Simulation summary

Formula; Space group; System; Functional; Remark; Result; lab value
TiGeO4; Pmn21; (100) surface, 5.8 Å film; DFT-PBEsol; -; surface energy 1.28 J/m2; -
tetragonal spinel LiZnNbO4; P4322; Ta substituting for Nb, 1 in 4; DFT (LDA); -; "calculated widest gap near the Fermi level 2.941 eV; calculated gap between filled and empty levels 2.941 eV"; -
rutile GeO2; P42/mnm; Si substituting for Ge, 1 in 8; DFT-PBE; -; "calculated widest gap near the Fermi level 1.778 eV; calculated gap between filled and empty levels 1.778 eV"; undoped GeO2 (rutile, P42/mnm): band gap 4.68 eV (10 K, optical absorption)
LaScY2O6; Cm, no. 8; -; DFT-PBEsol; -; "density 5.674 g/cm³; mean distance to the nearest neighbour 2.192 Å; lattice constant a 13.21 Å; lattice constant b 3.637 Å; lattice constant c 6.334 Å; β of the conventional cell 118.3 °"; -
Al4In4Sb7As; Fmm2, no. 42; -; DFT-PBEsol; -; mean distance from Al to its 4 nearest neighbours 2.661 Å; -
CdSnS2; P4/mmm, no. 123; (110) slab, slab thickness = 8.4 Å; PBE+D3(BJ); -; work function 4.02 eV; -
γ-InSe; R3m, no. 160; nanosheet, 3-layer; r2SCAN+D3(BJ); -; ionization energy 5.75 eV; -
AuCu2; P-3m1, no. 164; (11-20) slab, slab thickness = 4.1 Å; DFT (LDA); -; "mean distance to the nearest neighbour 2.445 Å; distance between the film's outermost nuclei 2.821 Å; shortest distance between two atoms 2.337 Å"; -
Sc7AlN8; Cmmm, no. 65; substitutional Mg on the Sc site (Mg_Sc) (site 3 of 3), on 1 of 14 sublattice sites; PET-OMat-S (machine-learned potential); -; substitution energy 3.00 eV; -
Ti2ReB2; P4/mbm, no. 127; neutral B interstitial (B_i), 30-atom supercell; DFT-r2SCAN; -; density of states within about 0.4 eV of the Fermi level 0.271 states/eV per atom; -
TiWSi4; F222; -; DFT-PBE; -; formation energy -0.43 eV/atom; -
Sn2SSe; P21/m, no. 11; -; rev-vdW-DF2; -; mean spacing of the layers 11.45 Å; -
vacancy-ordered double perovskite Cs2SnCl6; Fm-3m; -; PET-OMAD-S (machine-learned potential); -; formation energy -1.59 eV/atom; -
Cd2PCl; P3m1, no. 156; (11-20) slab, slab thickness = 8.6 Å; DFT-PBEsol; -; electron affinity 4.47 eV; -
In2GaSb3; I-4m2; (100) surface, 6.9 Å film; DFT-PBE; -; electron affinity 4.34 eV; -
TiSnS2Se2; P3m1; P substituting for S (site 2 of 2), 25% P; DFT (LDA); -; density of states within about 0.4 eV of the Fermi level 0.338 states/eV per atom; -
Ca2Pt3O8; R-3m, no. 166; -; SevenNet-0 (machine-learned potential); -; volume 13.7 Å³/atom; volume 13.13 Å³/atom (diffraction)
CsO2; I4/mmm, no. 139; neutral C interstitial (C_i), (001)-oriented, in-plane biaxial strain of -2%, supercell size 24 atoms; DFT-PBEsol; -; density of states within about 0.4 eV of the Fermi level 0.797 states/eV per atom; -
CoCuAl2; P4/mmm, no. 123; (110) slab, slab thickness = 6.1 Å; PET-OMat-S (machine-learned potential); -; surface energy 1.55 J/m2; -
LaLu3Zr4O14; R-3m, no. 166; -; SevenNet-l3i5 (machine-learned potential); -; bulk modulus 163 GPa; -
MgHfRe2Fe2; Pm, no. 6; neutral vacant Re site (Va_Re) (site 3 of 4), 36-atom cell, μ_i = μ_i(pure element); DFT-PBEsol; -; formation energy 1.84 eV; -
Y2AlInN4; Pmm2, no. 25; -; DFT-r2SCAN; -; mean electron effective mass 0.47 m_e; -
K2Zn2O3; P21/c, no. 14; -; DFT-PBEsol; -; formation energy -1.43 eV/atom; -
WZ AlAs; -; (10-10) slab, slab thickness = 10.3 Å; DFT-HSE06; doubtful: the k-points may have missed a band edge, or a crossing of bands; calculated band gap 2.23 eV; bulk AlAs (zincblende, F-43m): band gap 2.15 eV (300 K, indirect)